DFT results

[r2SCAN] Li3NbS4 in I-42m: average volume per atom = 21.8 Å³ per atom
[r2SCAN+rVV10] Ba2P2S6 in P21/c: density ρ = 3.44 g/cm^3, energy above the convex hull of competing phases = -64 meV per atom, cohesive energy Ec = 4.40 eV per atom
[r2SCAN+rVV10] BaCuF4 in Cmc21: largest atom-resolved magnetic moment = 0.74 μ_B, μ_0M_s = 0.00 T, min(E_non-FM) − EFM = -34 meV per magnetic atom
[phonons alone in r2SCAN, at 300 K] LiYNi2As2 in P-3m1: electron mean free path λ at room temperature (r2SCAN) = 6.3 nm
[r2SCAN+rVV10] CoTaTe2 in P21/c: average volume per atom = 22.8 Å³ per atom [experiment: volume 22.21 Å³/atom (298 K, diffraction)]
[PBEsol, harmonic] MgZnNF in P4/mmm, element: Zn: softest optical mode frequency at q = 0 in GGA-PBEsol (negative if unstable) = 68 cm⁻¹, GGA-PBEsol frequency of the top Gamma-point phonon excluding the LO shift = 723 cm⁻¹, minimum phonon wavenumber over wave vectors that double the unit cell (DFT-PBEsol, negative when imaginary) = 64 cm⁻¹, largest imaginary phonon frequency from PBEsol (shown as negative, 0 if none) = 0 cm⁻¹, PBEsol highest phonon frequency ω_max = 813 cm⁻¹, average phonon frequency (PBEsol) = 283 cm⁻¹
[r2SCAN] Yb4Sb2S in I-42d: formation enthalpy = -1.44 eV per atom
[r2SCAN+D4] HgBr2 in P-3m1: electron effective mass = 0.29 m_0
[HSE06] LiMnSb in R-3m: calculated band-gap energy = 0.96 eV
[HSE06+D3] rhombohedral MoS2: calculated Eg (direct) = 2.35 eV, bandgap calculated with spin–orbit coupling (SOC) = 1.21 eV, density ρ = 5.34 g/cm^3, energy above the convex hull of competing phases = -263 meV per atom [experiment: density 5.0098 g/cm³ (3R, single crystal)]
[an independent-particle absorption spectrum (r2SCAN+rVV10, shifted to HSE06's gap)] CsGeBr2Cl in Cmcm: birefringence at 589 nm = 0.135, index of refraction n for 589 nm light = 2.23, calculated absorption onset relative to the band gap = 0.19 eV
[r2SCAN] KLuS2 in R-3m: formation enthalpy = -2.14 eV per atom
[r2SCAN+rVV10] CuGaTe2 in Pna21: magnetic moment = 0.00 Bohr magnetons per atom
[HSE06] LiI3 in C2: calculated Eg (direct) = 1.92 eV
[r2SCAN] HoZrSb in I4/mmm (remark: 4f moments left out; the magnetic order is undecided): largest atom-resolved magnetic moment = 0.04 μ_B, μ_0M_s = 0.03 T, absolute DOS spin polarization at EF = 10 %, min(E_non-FM) − EFM = 0.0 meV per magnetic atom [experiment: ordered moment 5.11 μB (powder, for Ho, 2 K, neutron diffraction)]
[PBEsol with the coupling to phonons] Lu2RuHg in P4/mmm: γ = 6.88 mJ/(mol K²)
[r2SCAN] Li2SiF6 in P-3m1: electronic part of the relative permittivity (εel) = 1.62, lowest zone-centre optical mode frequency = -60 cm⁻¹, top of the phonon spectrum at Γ with the LO–TO correction applied = 849 cm⁻¹
[PBE] PbTeO3 in P21/m: density ρ = 6.69 g/cm^3, energy above the convex hull of competing phases = 24 meV per atom, cohesive energy Ec = 4.02 eV per atom [experiment: PbTeO3 (cubic): density 7.51 g/cm³ (X-ray density)]
[a calculation of masses (PBEsol's bands fitted to HSE06's, with spin-orbit coupling)] RbHg2AsBr2 in P-4m2, carriers: electrons: smallest HSE06 direct gap between the first and second conduction bands near the band edge = 2.25 eV, HSE06 minimum same-k energy spacing from the lowest conduction band to the next near the conduction band minimum (up to 5 eV) = 2.25 eV
[r2SCAN+rVV10] Li4SrSb2 in R-3m: formation enthalpy = -0.91 eV per atom
[HSE06] RbLuS2 in R-3m: calculated band-gap energy = 3.23 eV [experiment: RbLuS2 (R-3m): band gap 4.0 eV (doped, band edge in photoluminescence excitation)]
[r2SCAN] hexagonal LaBr3 in P63/m: magnetic moment = 0.00 Bohr magnetons per atom
[r2SCAN] ScCN2H(CN2) in Cm: magnetic moment = 0.00 Bohr magnetons per atom
[r2SCAN] PbAu2(CN)4 in I4/mmm: electronic part of the relative permittivity (εel) = 5.44
[r2SCAN] Rh3InN in Pm-3m: density ρ = 10.64 g/cm^3, cohesive energy Ec = 4.80 eV per atom, DOS at EF = 0.747 per eV per atom
[r2SCAN] Na2AgAs in Cmcm: r2SCAN high-frequency relative permittivity = 9.65
[r2SCAN+rVV10, from the Fermi surface] AgTi4S8 in P2/m: average plasma frequency = 2.26 eV
[r2SCAN with spin-orbit coupling] NaYOsH6 in F-43m: VBM spin splitting (r2SCAN) = 484 meV, conduction-band-edge spin splitting calculated with r²SCAN = 13 meV, r2SCAN Rashba coefficient αR at the CBM = 0.25 eV Å, single-axis share of the spin texture at the conduction band minimum in r²SCAN = 50 %, overall weight of one spin axis in the CB-edge spin texture with the r2SCAN meta-GGA = 33 %
[Boltzmann equation in r2SCAN] Rb2UO4 in I4/mmm, temperature: 300: κl,avg (300 K, phonon BTE, r2SCAN) = 3.48 W/m·K
[PBEsol, Reuss's bound at 300 K] MgPd6BBi in P42/mmc: Reuss-averaged bulk modulus at room temperature (PBEsol) = 145.8 GPa
[r2SCAN] LuMgPd in P-62m: flat-surface solar absorptance = 31 %, −ε′/ε″ (633 nm) = 0.65, reflectivity at 633 nm = 62 %, visible light transmittance of a film 10 nm thick = 34 %
[PBEsol] La2Ir2I in R-3m: logarithmically averaged phonon energy ħω_log = 9.1 meV, London penetration depth λL in the clean limit = 84 nm, clean-limit coherence length = 1101 nm, λ × mean-squared phonon energy = 57 meV²